DFT results

| compound | symmetry | system | theory | remark | result | measured |
|---|---|---|---|---|---|---|
| Sc3TiRh4SbTe3 | P-42m | - | r2SCAN meta-GGA | - | formation energy -1.12 eV/atom | - |
| CdZn2O3 | Cc, no. 9 | - | strained cells' levels (r2SCAN, without spin-orbit coupling) | - | valence-band deformation potential 2.0 eV | - |
| Mg5Mo4Re2O24 | P-1, no. 2 | - | r2SCAN, of the electrons alone, at long wavelengths | - | double refraction 0.032; refraction index 1.555 | - |
| ZrGeSi | Cmcm, no. 63 | - | r2SCAN meta-GGA | - | B0 124 GPa | - |
| Ra2HgSn | Pmma | - | r2SCAN meta-GGA | - | net spin moment 0.00 μB/atom | - |
| Ti2O3 | Pbcn | - | r2SCAN+U | - | computed Kane energy EP of the lowest direct interband transition 0.05 eV; computed energy of the absorption threshold above the fundamental gap 0.06 eV; Δn(589 nm) 0.150; real part of the complex refractive index at 589 nm 2.44 | - |
| Co3GeSi5 | P3m1, no. 156 | - | GGA-PBEsol | - | computed electronic band gap 0.00 eV | - |
| CdGaAlSiAs4 | Pc, no. 7 | - | r2SCANh | without LO-TO splitting | highest phonon wavenumber at q = 0 (without LO–TO splitting) 407 cm-1 | - |
| BaSr3In5Ga3Ge15 | R3, no. 146 | (10-11) slab | r2SCAN meta-GGA | - | specific surface energy 0.69 J/m2 | - |
| PtTe | P-3m1, no. 164 | - | r2SCAN+D4 | - | average volume per atom 23.6 A^3/atom | PtTe (P63/mmc): volume = 19.93 Å³/atom (diffraction) |
| GaAlGe2Si4Te2 | P3m1 | - | HSE06 hybrid DFT | - | electron complexity factor (HSE06) 6.9; HSE06 electron effective mass along the lightest direction 0.39 m0; me* (HSE06, heaviest direction) 0.42 m0; minimum vertical separation between the two lowest conduction bands near the CBM (HSE06) 0.04 eV; assured n-type complexity factor calculated with the HSE06 hybrid functional 6.9; assured conduction-band density of states effective mass at the HSE06 level 1.46 m0 | - |
| Ag4AsSe4Cl | P4/n, no. 85 | - | HSE06 hybrid DFT | - | computed electronic band gap 1.26 eV | - |
| AlSiCN | Pmn21 | - | r2SCAN meta-GGA | - | mass density 3.24 g cm⁻³; energy relative to competing phases 25 meV/atom; crystal binding energy relative to isolated atoms 6.11 eV/atom | - |
| CsCuO | Cmcm, no. 63 | temperature: 300 | Boltzmann equation in r2SCAN+U | - | average κ_lat (r2SCAN+U, 300 K) 1.36 W/m·K; κ_lat along the lowest-conductivity axis (T = 300 K, BTE, r²SCAN+U) 0.78 W/m·K; lattice thermal conductivity anisotropy κ_max/κ_min at 300 K (r2SCAN+U, BTE) 2.82; average phonon linewidth-to-frequency ratio at 300 K from the Boltzmann transport equation with r2SCAN+U 5.62 %; proportion of κ_lat due to intermode phonon tunnelling at 300 K (Boltzmann transport, r²SCAN+U) 8.18 % | - |
| Pb4Ti3GeO12 | I4mm, no. 107 | - | r2SCAN, at 0 K, by one route | - | spontaneous electric polarisation (Ps) 119.4 μC/cm2 | - |
| RhBO3 | R-3c, no. 167 | temperature: 300, mass of: Rh, mass: 27.0 | Boltzmann equation in the hybrid HSE06, with Rh's mass set to 27 | - | direction-averaged lattice thermal conductivity κ_lat at 300 K from the HSE06 phonon BTE with one element's atomic mass altered 84.87 W/m·K; κL along the highest-κL direction with one element's mass modified (BTE, HSE06, 300 K) 85.80 W/m·K; phonon thermal conductivity κph in the lowest-κ direction at 300 K, from the Boltzmann equation with the HSE06 hybrid functional and a modified mass for one element 84.41 W/m·K; lattice thermal conductivity anisotropy ratio κ_max/κ_min at 300 K (BTE, HSE06, one element's mass changed) 1.02; HSE06-BTE mean phonon thermal conductivity κph at 300 K with no isotope disorder and the mass of one element substituted 86.63 W/m·K; mean frequency-normalised phonon broadening at 300 K from HSE06 Boltzmann transport with one element's atomic mass artificially changed 0.30 % | - |
| D022 NbGa3 | - | - | r2SCAN meta-GGA | - | mass density 8.00 g cm⁻³; energy relative to competing phases -21 meV/atom; crystal binding energy relative to isolated atoms 4.09 eV/atom; DOS at EF 0.15 per eV per atom | - |
| Mg7CrS8 | I4/mmm, no. 139 | - | r2SCAN meta-GGA | the magnetic order is undecided | net spin moment 0.25 μB/atom | - |
| Sc2SiS | Cmcm | - | phonons alone in r2SCAN, at 300 K | - | electronic mean free path ℓ at T = 300 K from r²SCAN, with any spin–orbit coupling correction included 6.0 nm; phonon-limited electrical resistivity at 300 K 38.84 μΩ·cm | - |
| CaIrSi | Pnma, no. 62 | - | r2SCAN meta-GGA | - | mass density 8.10 g cm⁻³; energy relative to competing phases 61 meV/atom; crystal binding energy relative to isolated atoms 5.47 eV/atom; DOS at EF 0.42 per eV per atom | - |
| CaZnGaSi5As2 | P-3m1, no. 164 | temperature: 300 | r2SCAN meta-GGA | - | c-axis phonon thermal conductivity κph at T = 300 K (Boltzmann transport equation, r²SCAN meta-GGA) 3.02 W/m·K | - |
| Ag3B5O9 | P212121, no. 19 | temperature: 450 | Boltzmann equation in r2SCAN | - | Tr(κL)/3 at 450 K from DFT (r2SCAN) and the Boltzmann transport equation 1.19 W/m·K; smallest eigenvalue of the κL tensor at 450 K (r2SCAN-BTE) 0.84 W/m·K; ratio of κL in the most conductive direction to that in the least conductive at 450 K (Boltzmann transport, r²SCAN) 1.76; mean ratio of phonon line width to phonon frequency at 450 K (DFT-BTE, r2SCAN) 6.00 %; fraction of the phonon thermal conductivity carried by interband tunneling at 450 K (r2SCAN BTE) 72.60 % | - |
| PdPt2P6 | Pnnm, no. 58 | - | r2SCAN+rVV10 | - | average volume per atom 16.0 A^3/atom | - |
| CuNi6O12 | Imm2, no. 44 | (130) slab | r2SCAN meta-GGA | - | specific surface energy 0.84 J/m2 | - |